Simulation summary

CoNiSi4 in R-3m (-1% biaxial strain in the (0001) plane) was studied in GFN1-xTB (tight binding), where its energy relative to the unstrained cell equals 1.576 meV/atom and its mean in-plane stress, positive in tension equals -1.931 GPa.
Within rigid-ion Morse (force field), Ca1 O2 Zn1 in #166 is found to have a shear modulus (Hill average) of 63.29 GPa, a Young's modulus (Hill average) of 165.2 GPa, an energy relative to the I41/amd structure of -13.64 meV/atom, a Poisson's ratio (Hill average) of 0.305, a longitudinal speed of sound in a polycrystal of 6.671 km/s and a transverse speed of sound in a polycrystal of 3.534 km/s.
Within r²SCAN, Ca1 F2 in #136 (+2.4% equibiaxial strain in (001)) is found to have a calculated smallest direct gap of 7.499 eV. When unstrained Ca1 F2 (Fm-3m) is measured, the smallest direct gap is 12.1 eV (far-UV reflectance).
h-ScN in P63/mmc was studied in PBE, where its volume equals 13.5 Å³/atom. Measurements on ScN (Fm-3m) find a volume of 11.39 Å³/atom (diffraction).
Within Tersoff (force field), ordered Ge0.125Si0.875 in #25 (+3% [100]/[010] shear strain) (remark: without LO-TO splitting) is found to have a highest zone-center phonon frequency of 533 cm-1.
Within PBE, Mo1 O6 Re1 in #10 is found to have a formation energy of -1.76 eV/atom.
Within revPBE, SrPt2As2 in P4/nmm is found to have a calculated band gap of 0.00 eV. When it is measured, the band gap is 0 eV (CaBe2Ge2 type, a metal, no gap).
NaMnH3 in Pm-3m (+0.75% biaxial strain in the (111) plane) was studied in PBEsol (remark: not the ground state), where its net magnetic moment equals 0.00 μB/atom.
La1 S1 Sb1 Zn1 in #129 (-1.5% equibiaxial strain in (100)) was studied in r²SCAN, where its volume equals 25.3 Å³/atom.
S4 Se4 Sn3 Zr1 in #164 was studied in PET-OMAD-S+D3(BJ) (machine-learned potential) (remark: without LO-TO splitting), where its highest zone-center phonon frequency equals 331 cm-1.
Within B3LYP, Lu1 O7 Sc1 Si2 in #5 (+0.8% equibiaxial strain in (010)) is found to have a calculated band gap of 6.99 eV.
Within rev-vdW-DF2, Al1 Ge2 Sb1 Se5 in #156 (+0.8% equibiaxial strain in (0001)) is found to have an energy relative to the unstrained cell of 0.947 meV/atom and a mean in-plane stress, positive in tension of 0.841 GPa.
HfGeO4 in P-4m2 was studied in SCAN (remark: doubtful), where its hole mass (harmonic mean over directions) equals 1.605 m_e.
N2 S2 Sc2 Zr1 in #187 was studied in HSE06, where its calculated band gap equals 1.57 eV.
Within PET-OMat-S (machine-learned potential), N2 Sc1 Y1 in #123 (ε_[100] = -4.5%, uniaxial) is found to have a volume of 12.9 Å³/atom.
Co3 Fe1 in #65 (-2.4% equibiaxial strain in (001)) was studied in PBEsol, where its mean Fermi velocity equals 3.045 10⁵ m/s, its largest spin moment on one atom equals 2.448 μB, its energy relative to the unstrained cell equals 18.16 meV/atom and its mean in-plane stress, positive in tension equals -11.36 GPa.
Within optB86b-vdW, KScRu2O6 in I-42m is found to have a density of states within about 0.2 eV of the Fermi level of 0.628 states/eV per atom.
Within PBEsol, double perovskite La2CrFeO6 in R-3 is found to have a net magnetic moment of 0.20 μB/atom.
Al1 As2 B3 N6 in #156 was studied in r2SCAN+D3(BJ), where its density of states within about 0.4 eV of the Fermi level equals 0.172 states/eV per atom.
Co2 Ni2 Pd1 in #166 (fixed Co2Ni2Cu cell) was studied in PBEsol, where its net magnetic moment equals 0.98 μB/atom.
Within SevenNet-l3i5 (machine-learned potential), tetragonal Pt2Si (remark: doubtful) is found to have a volume of 15.8 Å³/atom. Experiment gives Pt2Si (I4/mmm) a volume of 15.49 Å³/atom (diffraction).
Within optB88-vdW, Ag1 Ti2 in #139 (fixed Zr2Ag cell) (remark: doubtful) is found to have a density of states within about 0.2 eV of the Fermi level of 0.798 states/eV per atom.
Li5 S5 Ta1 in #12 was studied in LAK, where its volume equals 18.6 Å³/atom.
ordered In0.5Al0.5N in #156 was studied in PBE, where its density equals 5.319 g/cm³, its mean distance to the nearest neighbour equals 1.967 Å, its lattice constant a equals 3.336 Å, its lattice constant c equals 5.499 Å and its mean distance from the In site to its 4 nearest neighbours equals 2.137 Å.